First-principles data

When RuCo₃ (#166) is calculated with DFT-PBEsol, the magnetic moment is 1.04 μB/atom.
When AlB2-type yttrium disilicide (+1.6% [0001] uniaxial strain, lateral dimensions fixed) is calculated with PET-MAD-S 1.6 (machine-learned potential), the energy relative to the unstrained cell is 2.186 meV/atom and the uniaxial stress, positive in tension is 2.249 GPa.
We ran DFT-HSE06 on Cu2Sb-type manganese aluminum germanide (#129) (remark: doubtful) and found that its volume is 16.5 Å³/atom. In the lab, it shows a volume of 15.15 Å³/atom (diffraction).
When HgScOSe (#12) is calculated with DFT-PBEsol, the lowest optical phonon at the zone centre (negative if imaginary) is 14.78 cm⁻¹, the mean electronic relative permittivity is 10.14 and the long-wavelength refractive index (mean over directions) is 3.184.
When Ag₂AlGaS₂Te₂ (#1) is calculated with DFT-r2SCAN, the density is 5.105 g/cm³, the mean distance to the nearest neighbour is 2.436 Å, the lattice constant a is 6.058 Å, the lattice constant b is 6.063 Å, the lattice constant c is 6.892 Å and the mean distance from Al to its 2 nearest neighbours is 2.278 Å.
When NaLuSb₂O₆ (#146) is calculated with DFT-r2SCAN (remark: doubtful: two programs disagree under PBEsol), the computed band gap is 2.51 eV.
When Ag2ZnGeS4 (Pc) is calculated with PBEsol+D3(BJ), the hole mass (harmonic mean over directions) is 0.404 m_e.
When ordered Sn₀.₂Si₀.₈C (#160) is calculated with DFT-PBEsol, the electron effective mass is 0.30 m_e.
When Sn₂Pb₂S₂TeSe (#6) ([100] axis strained uniaxially by +1.2%) is calculated with rVV10, the energy relative to the unstrained cell is 0.288 meV/atom and the uniaxial stress, positive in tension is 0.248 GPa.
When Rb4KH5 (R-3m) (-1% biaxial strain in the (0001) plane) is calculated with DFT-r2SCAN, the volume is 25.8 Å³/atom.
When ZrNi2P2 (I4/mmm) is calculated with DFT-HSE06, the computed band gap is 0.00 eV.
When WTaTe₄ (#160) is calculated with rVV10, the volume is 27.4 Å³/atom.
We ran TASK on Na₂HgSe₂ (#139) (under biaxial strain of -1.6% in the (001) plane) and found that its computed band gap is 2.28 eV.
When LiSnNO (R3m) (on the lattice of LiGeNO) is calculated with DFT-r2SCAN, the computed smallest direct gap is 1.989 eV.
When TaP (tantalum monophosphide) (#189) is calculated with optB86b-vdW, the density of states within about 0.2 eV of the Fermi level is 0.406 states/eV per atom.
When ordered GeS₀.₅Te₀.₅ (#8) (+1.5% biaxial (100) strain at constant perpendicular cell length) is calculated with DFT-HSE06, the computed band gap is 1.10 eV.